Computed values

MACE-MPA-0 (machine-learned potential) run on Ba5Bi2OTe in P4/mmm finished: V/N = 40 Å^3/atom
DFT-PBEsol run on orthorhombic Al4NP2As in Pmm2, +1% uniaxial deformation along [001], cell otherwise fixed (remark: without LO-TO splitting) finished: highest optical phonon frequency at Γ = 512 cm^-1
PET-OMAD-S (machine-learned potential) run on CuGa3P2Se2 in P-4m2 finished: E_form = -0.4 eV per atom
DFT (LDA) run on Cd4S3Te in Amm2 finished: V/N = 27 Å^3/atom
DFT-PBEsol run on orthorhombic ordered Cd0.5Zn0.5S0.5Se0.5 in Pmm2, +2.4% (001) biaxial strain finished: calculated lowest direct band-gap energy E_dir = 0.912 eV; vs lab value: Cd0.5Zn0.5S0.5Se0.5 (wurtzite, P63mc): band gap = 2.45 eV (film, 300 K, optical transmission)
TM run on tetragonal YHfTaO6 in P42nm finished: harmonic average of the effective mass of holes over crystal directions = 2.301 m0
hybrid DFT (HSE06) run on tetragonal scheelite bismuth vanadate finished: E_form = -2.0 eV per atom
DFT (LDA) run on orthorhombic perovskite bismuth indate in Pna21, +1.2% (001) biaxial strain finished: calculated lowest direct band-gap energy E_dir = 2.813 eV
hybrid DFT (HSE06) run on ZrPtGe in F-43m, -4.5% biaxial strain in the (001) plane, other dimensions held finished: calculated band gap = 1.7 eV
hybrid DFT (HSE06) run on orthorhombic MgScGaS4 in Imma, fixed MgScInS4 cell finished: calculated band gap = 1.4 eV
MS-B86bl run on monoclinic LuPd2Ag in C2/m finished: calculated band gap = 0.0 eV
DFT (r2SCAN) run on orthorhombic NiPt3 in Pmmm (remark: without LO-TO splitting) finished: highest optical phonon frequency at Γ = 196 cm^-1
DFT (r2SCAN) run on tetragonal CaY2InO in P4/mmm finished: phonon-limited basal-plane resistivity at 300 K = 25.90 μΩ cm, phonon resistivity ρph parallel to c at T = 300 K = 38.90 μΩ cm, total EPC strength λ = 0.209, average distance an electron travels between collisions at 300 K = 9.033 nm
DFT (LDA) run on cubic CaMgIn2 in Fm-3m finished: shear modulus (VRH average) = 21.21 GPa, Hill-averaged Young's modulus = 55.22 GPa, elastic stiffness constant C11 = 65.34 GPa, elastic stiffness constant C12 = 36.97 GPa, elastic stiffness constant C44 = 27.78 GPa, ν (Hill average) = 0.302
DFT-PBEsol run on CsRbBi2F8 in C2 finished: E_form = -2.6 eV per atom
DFT-PBEsol run on monoclinic Cs3NaAuI2Cl in Pm finished: B0 = 6 GPa
optB88-vdW run on RuN2 in Pnnm finished: V/N = 9 Å^3/atom
r2SCAN+D3(BJ)-ATM run on tetradymite-type Hf2PTe2 in R-3m finished: V/N = 25 Å^3/atom
MACE-MPA-0 (machine-learned potential) run on hexagonal NaTlSe2 in P-6m2 (remark: without LO-TO splitting) finished: highest optical phonon frequency at Γ = 192 cm^-1
DFT-PBEsol run on monoclinic Cu2BeSiS3Se in Cm (remark: doubtful) finished: ε(0) = 10
vdW-DF-cx run on tetragonal ordered CoGa0.5Al0.5 in P4/mmm finished: D(E) averaged from about 0.2 eV below to about 0.2 eV above EF = 0.599 states/eV per atom, average Fermi velocity = 2.421 10⁵ m/s
DFT-PBEsol run on Mg3AlB8 in P6/mmm finished: lowest optical phonon frequency at Γ (imaginary shown as negative) = 115.8 cm^-1, phonon-limited basal-plane resistivity at 300 K = 4.683 μΩ cm, phonon resistivity ρph parallel to c at T = 300 K = 7.714 μΩ cm, total EPC strength λ = 0.462, average distance an electron travels between collisions at 300 K = 27.60 nm
r2SCAN+D4 run on rhombohedral CaZnO2 in R-3m (remark: doubtful: it includes the strain energy of another functional's geometry) finished: E_form = -2.3 eV per atom
DFT (LDA) run on orthorhombic WNbCN in Pmma finished: D(E) averaged from about 0.2 eV below to about 0.2 eV above EF = 0.246 states/eV per atom